Calculated properties

According to GGA-PBE, KFe2As2 (space group I4/mmm) has a V/N of 19.9 Å^3/atom.

According to MACE-MPA-0 (machine-learned potential), Fe7Co5NiPt (space group Amm2) has a maximum zone-centre phonon frequency ω_max of the modelled cell of 293.9 1/cm.

At the DFT-LDA level, a freestanding sheet of rhombohedral ferrous chloride (space group R-3m) (3 layers) shows an electron work function of 5.35 eV.

At the GGA-PBEsol level, the (10-10) surface of FePd (space group P63/mmc) (9.3 Å film) shows a density of states N(E) averaged over approximately E_F ± 0.2 eV of 0.820 states/eV per atom, a spin polarisation near the Fermi level of -63.78 % and a maximum site-projected spin moment of 2.948 μ_B.

At the rVV10 level, the (001) surface of C49 TiSi2 (space group Cmcm) (5.3 Å film) shows a density of states N(E) averaged over approximately E_F ± 0.2 eV of 0.488 states/eV per atom.

At the GGA-PBE level, a freestanding sheet of PtS8Ta3 shows a mean nearest-neighbor separation of 2.467 Å, a geometric thickness (center to center of the outermost atoms) of 2.989 Å, an a of 6.872 Å, a mean Ta–neighbor distance (6 nearest neighbors) of 2.479 Å and a mean Pt–neighbor distance (6 nearest neighbors) of 2.457 Å.

According to r²SCAN, a neutral carbon interstitial (C_i) in orthorhombic Al3IrRh2 (space group Cmmm) (24-atom cell, from the pure elements) (remark: doubtful: it includes the strain energy of another functional's geometry) has an E_f of 5.23 eV.

At the MACE-MPA-0 (machine-learned potential) level, rhombohedral Mo2N3Ta (space group R32) shows a bulk modulus of 402 GPa.

According to r2SCAN+rVV10, Bi substituting for Se (next to 1 Mo and 2 W) in a sheet of WMoS2Se2 (1 in 12) (remark: doubtful) has an E_vac − E_CBM of 5.71 eV.

At the GGA-PBE level, orthorhombic K2Pd3Te4 (space group Fddd) shows a conduction-band effective mass of 0.46 m_e.

According to PET-OMAD-S+D3(BJ) (machine-learned potential), a sheet of BiSbTe3 (space group C2/m) (1 layer) has an E_f of -0.03 eV per atom.

At the HSE level, a nickel-for-zinc substitution (Ni_Zn) in trigonal ordered Mg0.5Zn0.5O (space group P3m1) (1 in 9) (remark: doubtful) shows a calculated maximum bandgap in the neighbourhood of the Fermi energy of 2.152 eV. In experiments on Mg0.5Zn0.5O (alloy, P63mc), the band gap is 4.5 eV (film).